First-principles data

[PET-OMAD-S (machine-learned potential)] Sc3N2 in P-3m1: enthalpy of formation = -1.71 eV per atom
[PBEsol] RbKLaYO4 in P2/m: static dielectric constant = 17.4
[HSE06] Cu2BeSiS3Se in Cm: theoretical minimum direct band gap = 2.542 eV
[r2SCAN+D3(BJ)] lutetium oxyiodide (LuOI) in P4/nmm (remark: without LO-TO splitting): highest Γ-point phonon frequency = 551 cm^-1
[PBEsol] cubic perovskite BaFeO3, at 1.5 GPa: cell volume per atom = 11.6 A^3/atom; vs experiment: BaFeO3 (R3m) at ambient pressure: volume = 13.08 Å³/atom (293 K, diffraction)
[AK13] AgCuIn2Se3S in P1: directional harmonic mean hole mass ⟨1/m_h*⟩⁻¹ = 0.479 m_0
[r2SCAN+D3(BJ)] CdBr2 in P3m1: lowest zone-center optical phonon frequency (negative if imaginary) = 15.55 cm^-1
[LDA] IrRhP2S2 in P21 (remark: doubtful: it includes the strain energy of another functional's geometry): enthalpy of mixing ΔH_mix from the P213 end members IrPS and RhPS = -0.322 meV per atom
[r2SCAN+SOC] Li3Cl2At in Imm2: enthalpy of formation = -1.70 eV per atom
[PBEsol] Sr2Ca2SbBiO in I4mm, +1% uniaxial strain along [001]: cell volume per atom = 27.6 A^3/atom
[r2SCAN] TaWGeSi3 in P4mm, -0.8% biaxial strain in the (100) plane: lattice parameter c = 8.001 Å, crystallographic density D_x = 10.16 g/cm³, ⟨d_NN⟩ = 2.627 Å, smallest first-neighbour distance of tantalum = 2.655 Å, longest Ta–X distance (X = first-shell neighbor) = 2.710 Å, lattice strain perpendicular to the (100) planes = 0.636 %
[PBEsol] Ta3Si2 in P4/mbm: theoretical E_gap = 0.00 eV
[HSE06] Cs3AuSeS in R3c: theoretical E_gap = 2.94 eV
[PBEsol] Pb2CdSn3Se6 in C2/m: lowest zone-center optical phonon frequency (negative if imaginary) = 24.09 cm^-1
[optB88-vdW] chalcopyrite cadmium germanium arsenide in I-42d, +3.6% shear strain between [001] and [110]: theoretical E_gap = 0.00 eV; vs experiment: unstrained CdGeAs2 (I-42d): band gap = 0.53 eV
[r2SCAN] Zr4CoAg in P4/mmm (remark: without LO-TO splitting): highest Γ-point phonon frequency = 225 cm^-1
[SevenNet-0 (machine-learned potential)] RuRh4Ti5 in P4/mmm (remark: doubtful: it relaxed to a cell whose proportions differ from the given one's by over 8%): enthalpy of formation = -0.80 eV per atom
[MACE-MPA-0 (machine-learned potential)] NbZnIn2 in P4/mmm (remark: without LO-TO splitting): highest Γ-point phonon frequency = 195 cm^-1
[r2SCAN] barium silicofluoride (BaSiF6) in R-3: effective mass of electrons = 0.61 m_0
[PET-OMat-S (machine-learned potential)] Y2IrNi3 in R-3m: enthalpy of formation = -0.56 eV per atom
[PBEsol] CsSbS2 in R-3m: directional harmonic mean hole mass ⟨1/m_h*⟩⁻¹ = 0.610 m_0, polycrystalline shear modulus in the Voigt-Reuss-Hill approximation = 24.09 GPa, aggregate Young's modulus Y (VRH) = 60.83 GPa, elastic stiffness coefficient c11 = 73.77 GPa, elastic stiffness coefficient c12 = 19.67 GPa
[r2SCAN] RhIn2 in Fm-3m: crystallographic density D_x = 8.747 g/cm³, ⟨d_NN⟩ = 2.737 Å, lattice parameter a = 6.321 Å, average nearest-neighbor distance at the 4-coordinate In site = 2.737 Å
[TASK] cubic double perovskite strontium aluminum niobate, +4.5% uniaxial strain along [111]: theoretical minimum direct band gap = 3.748 eV
[r2SCAN] Si2GeGa in Cm: cell volume per atom = 19.4 A^3/atom
[WC] HfW2VC4 in I4/mmm: electronic DOS in a window of about ±0.2 eV centered on the Fermi energy = 0.492 states/eV per atom
[r2SCAN+D3(BJ)] Cu2SnCl6 in R3, +1.5% biaxial strain in the (0001) plane (remark: without LO-TO splitting): highest Γ-point phonon frequency = 288 cm^-1
[r2SCAN] Cd3Hg3Se2Te4 in Cm, +1.2% uniaxial strain along [010] (remark: without LO-TO splitting): highest Γ-point phonon frequency = 172 cm^-1
[r2SCAN+rVV10] L12 TiIr3 in Pm-3m, at 5 GPa: cell volume per atom = 14.1 A^3/atom; vs experiment: TiIr3 (Pm-3m) at ambient pressure: volume = 14.36 Å³/atom (diffraction)
[HISS] NbRh3 in Pm-3m, -2% biaxial strain in the (111) plane: electronic DOS in a window of about ±0.2 eV centered on the Fermi energy = 0.309 states/eV per atom, average Fermi velocity = 7.621 10⁵ m/s, strain energy E_s = 25.38 meV per atom, mean biaxial stress (tension positive) = -15.14 GPa
[AM05] MnRuP4 in P2/m: total magnetic moment per atom = 0.17 μ_B/atom
[HSE06] ScIr2Ga in Fm-3m, -2% biaxial strain in the (110) plane (remark: without LO-TO splitting): highest Γ-point phonon frequency = 322 cm^-1
[HSE12s] AuAl in P-6m2: electronic DOS in a window of about ±0.2 eV centered on the Fermi energy = 0.242 states/eV per atom, average Fermi velocity = 13.26 10⁵ m/s